Computed values

Q: What does DFT (PBE) give for N5Ta2W3 in P-6m2, no. 187 ((0001)-plane biaxial strain: +1.6%)?
A: The lattice constant a is 2.955 Å, the lattice constant c is 14.34 Å, the density is 15.07 g/cm³, the mean distance to the nearest neighbour is 2.219 Å, the shortest distance from Ta to its first shell of neighbours is 2.231 Å and the longest distance from Ta to its first shell of neighbours is 2.239 Å.

Task: estimate the r2SCAN meta-GGA result for Bi2HgSi in P3m1, no. 156.
Answer: density of states within about 0.2 eV of the Fermi level 0.458 states/eV per atom and mean Fermi velocity 4.559 10⁵ m/s

Q: What does r²SCANh give for HfS2Se2Zr in P3m1, no. 156 ((0001)-plane biaxial strain: +1.2%)?
A: The calculated smallest direct gap is 1.939 eV.

Q: What does PET-OMat-S (machine-learned potential) give for In in Fm-3m, no. 225?
A: The volume is 27.5 Å³ per atom.
When In (I4/mmm) is measured, the volume is 25.49 Å³/atom (diffraction).

Task: estimate the PET-OMat-S (machine-learned potential) result for Sn2SeTe in P4/mmm.
Answer: formation energy -0.34 eV per atom

Task: estimate the LDA+U result for anatase (O2Ti) ((100)-plane biaxial strain: +1.6%).
Answer: electron effective mass 0.64 electron masses
Experimentally, unstrained O2Ti (anatase, I41/amd) has an electron mass of 1 m_e (approximate).

Q: What does DFT (PBEsol) give for Co2Si in P63/mmc, no. 194 (at a pressure of 16 GPa)?
A: The density of states within about 0.2 eV of the Fermi level is 0.772 states/eV per atom.

Task: estimate the r2SCAN meta-GGA result for MgZn2-type Al2Hf ((0001)-plane biaxial strain: +3%).
Answer: strain normal to the (0001) plane -1.566 %

Task: estimate the DFT (PBEsol) result for CCeMo2Si2 in P4/mmm, no. 123 (+1.5% (110) biaxial strain, out-of-plane dimension fixed).
Answer: calculated band gap 0.00 eV
In the lab, unstrained CCeMo2Si2 (P4/mmm) shows a band gap of 0 eV (a metal, no gap).

Task: estimate the LAK result for NaLaHf2O6 in P4/mmm.
Answer: formation energy -3.63 eV per atom

Task: estimate the DFT (PBEsol) result for BiK2O6Ta in Fm-3m, no. 225.
Answer: calculated smallest direct gap 0.693 eV

Q: What does DFT (PBEsol) give for galena (PbS) in Fm-3m, no. 225 (orthorhombic Pmmn starting cell)?
A: The formation energy is -0.55 eV per atom.
Experiment gives it a formation enthalpy of -98.3 kJ/mol (galena, 298.15 K).

Task: estimate the DFT (PBEsol) result for GaInN2 in P-4m2, no. 115.
Answer: formation energy -0.42 eV per atom

Q: What does RPBE give for MoSi2-type AlCr2 (+2% strain applied along the [110] axis)?
A: The volume is 13.0 Å³ per atom.

Task: estimate the HSE06@PBE result for Ge3Si2Sn in Imm2, no. 44 (-1% strain applied along the [001] axis).
Answer: calculated band gap 0.78 eV

Q: What does PET-OMAD-S (machine-learned potential) give for Nb6PbSn in Pm-3?
A: The volume is 18.4 Å³ per atom.